Simulation summary

Task: estimate the LDA result for PbGeTe2 [C2/m, monoclinic] (cell parameters taken from SnGeTe2).
Answer: mean nearest-neighbour distance 2.971 Å and mean distance between the lead site and the 6 closest atoms 3.137 Å

Q: What does PBEsol give for ordered Mg0.5Zn0.5Se [P6_3mc, hexagonal] (P3m1 ordering, 50% unlike pairs)?
A: The energy measured from that of the P3m1 ordering with an unlike-pair fraction of 25% is 1.322 meV atom⁻¹.

Task: estimate the HSE06@PBE result for TaSbO5 [I4mm] (at 4 GPa).
Answer: calculated energy band gap 3.98 eV

Task: estimate the PBE result for Tl2AuInCl6 [P-3m1, trigonal].
Answer: calculated direct band gap 2.127 eV

Q: What does PBEsol give for cubic perovskite rubidium magnesium fluoride?
A: The formation energy from the elements is -3.26 eV per atom.

Task: estimate the PBEsol result for H2ZnSiO4 [Pm, monoclinic] (cell parameters taken from H2CdSiO4).
Answer: calculated energy band gap 2.39 eV

Experiment gives MgAg (Pm-3m) at ambient pressure a volume of 18.00 Å³/atom (diffraction).
Q: What does PBEsol give for β′-MgAg (at 4 GPa)?
A: The volume per atom is 16.8 Å³ per atom.

Q: What does Tersoff (force field) give for Si5Ge7 [Cm, monoclinic] (at 1 GPa)?
A: The volume per atom is 21.2 Å³ per atom.

Experimentally, SiO2 (P43212) has an electronic permittivity of 2.211 (in the basal plane).
Q: What does PBE give for alpha-cristobalite silica [P4_32_12, tetragonal]?
A: The lowest zone-centre optic mode frequency (negative when imaginary) is 38.76 cm⁻¹ and the mean electronic dielectric constant ε∞ is 2.220.

Q: What does PBEsol give for magnesium zirconate [Cmcm, orthorhombic]?
A: The volume per atom is 11.9 Å³ per atom.

Q: What does PET-OMat-S (machine-learned potential) give for GaAlO3 [Cm] (at 10 GPa)?
A: The volume per atom is 9.8 Å³ per atom.

Q: What does HSE06@PBE give for AsTaF8 [Cmmm, orthorhombic] (at 2 GPa)?
A: The calculated energy band gap is 4.22 eV.